DFT results

Task: estimate the PBE+D3(BJ) result for InBNP (space group R3m).
Answer: volume per atom 13.8 Å³ per atom

Q: What does r2SCAN+D3(BJ) give for BiTe2 (space group C2/m)?
A: The crystal density is 7.323 g/cm³, the mean nearest-neighbour distance is 2.869 Å, the lattice parameter a is 18.34 Å, the cell parameter along the b axis is 4.426 Å, the lattice parameter c is 13.21 Å and the β (conventional cell) is 128.2 degrees.

Q: What does DFT (LDA) give for CdZnSeTe (space group R3m) (+1.5% uniaxial strain along [1-100])?
A: The volume per atom is 27.6 Å³ per atom.

Q: What does optB88-vdW give for WMo2ReS8 (space group P3m1) (+1% biaxial strain in the (0001) plane) (remark: doubtful: the average over energy may be far from the value at the Fermi level itself, and can even change the other way)?
A: The mean density of states in a window of roughly ±0.4 eV centred on E<sub>F</sub> is 0.261 states/eV per atom.

Q: What does DFT-r2SCAN give for Ba<sub>4</sub>PbTi<sub>5</sub>O<sub>15</sub> (space group P4/mmm) (-1% uniaxial strain along [110])?
A: The volume per atom is 12.6 Å³ per atom.

Task: estimate the SevenNet-0 (machine-learned potential) result for Sr2RuSnO6 (space group P4/mmm, #123).
Answer: shear modulus (VRH average) 67.67 GPa, polycrystalline Young's modulus (Hill) 175.4 GPa, C11 241.8 GPa, C12 85.50 GPa, C13 96.69 GPa and C33 249.4 GPa

Q: What does DFT-PBEsol give for L12 TiPt<sub>3</sub> (space group Pm-3m) (+1% biaxial strain in the (110) plane)?
A: The Fermi velocity averaged over the Fermi surface is 2.720 10⁵ m/s, the strain-induced change in total energy is 4.340 meV per atom and the average in-plane normal stress (+ tensile, − compressive) is 4.809 GPa.

Task: estimate the DFT-PBEsol result for Na<sub>2</sub>HfMoO<sub>6</sub> (space group R3).
Answer: volume per atom 12.0 Å³ per atom

Q: What does HSE06@PBE give for SrSi<sub>6</sub>N<sub>8</sub> (space group Imm2)?
A: The calculated electronic band gap is 4.52 eV.
Measurements on it find a band gap of 3.6 eV (powder, diffuse reflectance edge).

Q: What does rev-vdW-DF2 give for Ge2SSe (space group Pmn21) (-0.8% biaxial strain in the (010) plane)?
A: The directionally averaged hole effective mass (harmonic mean) is 0.272 m_e, the strain-induced change in total energy is 1.017 meV per atom and the average in-plane normal stress (+ tensile, − compressive) is -0.819 GPa.

Task: estimate the PBE0 result for O1-nickel dioxide (space group P-3m1) (+1% biaxial strain in the (0001) plane).
Answer: calculated smallest direct gap 3.031 eV

Q: What does CHGNet 0.3.0 (machine-learned potential) give for HZO (HfZrO<sub>4</sub>) (space group P2<sub>1</sub>/c) (+3% biaxial strain in the (001) plane)?
A: The volume per atom is 13.4 Å³ per atom.

Q: What does DFT-PBEsol give for MnNi3O4 (space group P2/m) (-1% biaxial strain in the (001) plane)?
A: The net magnetic moment μ is 0.00 μB per atom.

Task: estimate the HSE06@PBE result for Al<sub>2</sub>B<sub>3</sub>N<sub>5</sub> (space group Fmm2).
Answer: calculated electronic band gap 3.74 eV

Task: estimate the DFT-PBE result for SiGe (space group Ama2) (+1.5% shear strain between [001] and [010]) (remark: without LO-TO splitting).
Answer: ω<sub>max</sub>(Γ) 459 1/cm
In experiments on Si0.5Ge0.5 (diamond-type random alloy, Fd-3m), the highest zone-centre phonon is 490 cm⁻¹ (film, 300 K, Raman scattering).

Task: estimate the DFT-PBEsol result for an isolated sheet of GST124 (GeSb<sub>2</sub>Te<sub>4</sub>) (remark: doubtful).
Answer: E<sub>vac</sub> − E<sub>CBM</sub> 4.26 eV

Task: estimate the HSE06@PBE result for CsO (space group Immm) (+2% biaxial strain in the (100) plane, other dimensions held).
Answer: calculated smallest direct gap 3.439 eV

Q: What does DFT-PBEsol give for SnGe<sub>3</sub>O<sub>8</sub> (space group C2/m)?
A: The mean bond length between the Sn site and its 6 nearest neighbours is 2.040 Å.

Q: What does DFT-HSE06 give for an isolated sheet of SnGaSbSe<sub>4</sub>?
A: The calculated smallest direct gap is 0.976 eV.

Q: What does WC give for W<sub>3</sub>Mo (space group P2/m) (-0.75% uniaxial strain along [100])?
A: The calculated electronic band gap is 0.00 eV.

Task: estimate the DFT (LDA) result for Sn<sub>4</sub>C<sub>3</sub>Ge (space group P3m1).
Answer: mean density of states in a window of roughly ±0.2 eV centred on E<sub>F</sub> 0.227 states/eV per atom

Task: estimate the DFT-PBEsol result for CuAgGa<sub>2</sub>Se<sub>4</sub> (space group I-4) (remark: doubtful: the gap is so narrow that the bands may be crossed or inverted).
Answer: calculated electronic band gap 0.08 eV

Q: What does MACE-MPA-0 (machine-learned potential) give for KLaRu2O6 (space group Imm2)?
A: The enthalpy of formation is -1.82 eV/atom.

Q: What does LAK give for epsilon-FeSi-type nickel monosilicide?
A: The mean density of states in a window of roughly ±0.2 eV centred on E<sub>F</sub> is 0.314 states/eV per atom.